First-principles data

compound	space group	system	measured	theory	result
CuNdO$_3$	Pbcm, No. 57	-	-	r²SCAN+U	G 61 GPa; elastic modulus (E) 160 GPa
cobaltous fluoride	Pbcn, No. 60	-	-	r²SCAN+rVV10	total magnetic moment per atom 0.00 Bohr magnetons per atom
Tc$_2$MoMn$_2$F$_{15}$	Cc, No. 9	-	-	r²SCAN+U	G 20 GPa; elastic modulus (E) 46 GPa
Ga$_2$Ni$_3$Ge	C2/m, No. 12	-	-	DFT (r2SCAN)	density 8.02 g/cm^3; E$_{hull}$ (compound itself excluded from the hull) 14 meV/atom; atomization energy per atom 4.26 eV atom⁻¹; density of states at the Fermi energy 0.41 per eV per atom
BaCu4O5	P4/m	-	-	DFT (r2SCAN)	density 5.27 g/cm^3; E$_{hull}$ (compound itself excluded from the hull) 37 meV/atom; atomization energy per atom 4.35 eV atom⁻¹
Fe3Ni3Sb4	Cm	-	-	r²SCAN+rVV10	density 8.36 g/cm^3; E$_{hull}$ (compound itself excluded from the hull) 23 meV/atom; atomization energy per atom 4.22 eV atom⁻¹; density of states at the Fermi energy 0.50 per eV per atom
WNbInN$_4$	P4$_1$22, No. 91	-	-	DFT (r2SCAN)	density 8.60 g/cm^3; E$_{hull}$ (compound itself excluded from the hull) 116 meV/atom; atomization energy per atom 5.66 eV atom⁻¹; density of states at the Fermi energy 0.40 per eV per atom
monoclinic indium(II) selenide	-	-	-	G0W0 from r²SCAN (with r²SCAN's spin-orbit coupling added)	calculated smallest direct gap from G0W0 with spin-orbit coupling 2.04 eV; calculated E$_g$,dir − E$_g$ (G0W0+SOC) 0.33 eV
RhZn$_2$BiO$_5$	Cmcm, No. 63	-	-	r²SCAN+rVV10	density 7.93 g/cm^3; E$_{hull}$ (compound itself excluded from the hull) 38 meV/atom; atomization energy per atom 4.24 eV atom⁻¹; density of states at the Fermi energy 0.07 per eV per atom
Ru$_2$TiO$_7$	P2$_1$/c, No. 14	-	-	r²SCAN+rVV10	cell volume per atom 10.7 Å3/atom
Zr$_2$SiN$_4$	Fd$\bar{3}$m, No. 227	-	-	DFT (r2SCAN)	total magnetic moment per atom 0.00 Bohr magnetons per atom
ZnLa$_2$SrO$_5$	Pna2$_1$, No. 33	-	-	DFT (r2SCAN)	density 6.22 g/cm^3; E$_{hull}$ (compound itself excluded from the hull) 35 meV/atom; atomization energy per atom 5.86 eV atom⁻¹
In$_2$Ni	Fm$\bar{3}$m, No. 225	-	-	the RPA on formation and cohesion (on r²SCAN's orbitals)	E$_{coh}$ (RPA) 3.22 eV atom⁻¹
Zn$_2$PdRh	Fm$\bar{3}$m, No. 225	-	-	DFT (r2SCAN)	ΔE for loss of Zn as a solid 1.00 eV per Zn atom; mass of zinc liberated in step 1 relative to initial sample mass 28.8 %
Pb$_2$Os$_5$Na$_3$	P$\bar{3}$m1, No. 164	-	-	PET-MAD, harmonic, on a structure that the potential relaxed and DFT didn't	frequency of the softest zone-centre optic mode with a machine-learning interatomic potential (negative when imaginary) -21 cm-1; ω$_{max}$(Γ) (MLIP, no LO-TO splitting) 214 cm-1; lowest phonon frequency at cell-doubling wavevectors from a machine-learning potential (negative if imaginary) -30 cm-1; MLIP minimum phonon frequency ω$_{min}$ (negative if imaginary, otherwise 0) -30 cm-1; maximum phonon frequency (machine-learning potential) 215 cm-1
AlZnN	R3m, No. 160	NSP calculation	-	DFT (r2SCAN)	density 4.73 g/cm^3; atomization energy per atom 4.16 eV atom⁻¹; density of states at the Fermi energy 0.159 per eV per atom
Fe$_4$KN$_4$	I4/m, No. 87	-	-	DFT (r2SCAN)	maximum atomic magnetic moment μ$_{max}$ 3.21 μ_B; spontaneous magnetization 0.00 T; energy gain of the FM state over the most stable alternative spin configuration -486 meV per magnetic atom
HfSi$_6$	Cmmm, No. 65	-	-	DFT (r2SCAN)	total magnetic moment per atom 0.00 Bohr magnetons per atom
Zr3Pd4As4	Pm	-	-	r²SCAN+DMFT at 600 K with a fixed double counting	DMFT magnetic-ion character of the band-edge states (lesser of the two edge values, 0 if there is no gap or a broad band defines it) 0.00 %
copper antimony diselenide	Cmc2$_1$, No. 36	-	CuSbSe2 (Pnma): formation enthalpy = -98.49 kJ/mol (powder, 298 K, EMF)	DFT (r2SCAN)	E$_f$ -0.22 eV atom⁻¹
aluminum(III) oxide (112)	P2/m, No. 10	-	-	DFT (r2SCAN)	ionization potential 7.18 eV
NaRh2NbO6	R-3	no spin	-	DFT (r2SCAN)	E$_f$ -1.79 eV atom⁻¹
NbAgSrO$_4$	Cmc2$_1$, No. 36	-	-	DFT (r2SCAN)	density 6.02 g/cm^3; atomization energy per atom 5.67 eV atom⁻¹
Ta$_2$BaSe$_4$	Pmm2, No. 25	-	-	r²SCAN+rVV10	total magnetic moment per atom 0.00 Bohr magnetons per atom
Ge$_2$Sb$_4$Se$_3$	R$\bar{3}$m, No. 166	-	-	r²SCAN+D4	compression modulus 32 GPa
Ru$_4$Mn$_3$Er$_2$B$_6$	R$\bar{3}$m, No. 166	-	-	DFT (r2SCAN)	G 108 GPa; elastic modulus (E) 264 GPa
AlSi$_4$C$_4$N	P3m1, No. 156	-	-	DFT (r2SCAN)	E$_f$ -0.54 eV atom⁻¹
Nb$_2$Ti$_3$Sb	Pmm2, No. 25	-	-	DFT (r2SCAN)	calculated band gap E$_g$ 0.00 eV
GaWSi	Cmce, No. 64	-	-	DFT (r2SCAN)	cell volume per atom 15.2 Å3/atom
AlB	P$\bar{3}$m1, No. 164	-	-	DFT (r2SCAN)	cell volume per atom 10.6 Å3/atom
Ir$_2$Si$_3$Te$_3$	R$\bar{3}$, No. 148	-	-	r²SCAN+rVV10	cell volume per atom 21.5 Å3/atom
vanadium difluoride	P4$_2$/mnm, No. 136	-	density = 3.96 g/cm³ (293 K)	r²SCAN+U+rVV10	density 3.98 g/cm^3